DFT results

rev-vdW-DF2 run on Tl2SnO2 (space group R-3m) finished: ΔHf = -0.77 eV per atom
r2SCAN run on vanadium pentoxide (space group P2₁2₁2₁, No. 19) (remark: without LO-TO splitting) finished: maximum zone-center phonon frequency (no LO-TO splitting) = 1041 cm^-1; vs experimental value: V2O5 (layered V2O5 (PDF 41-1426), Pmmn): highest zone-centre phonon 996 cm⁻¹ (powder, operando Raman spectroscopy)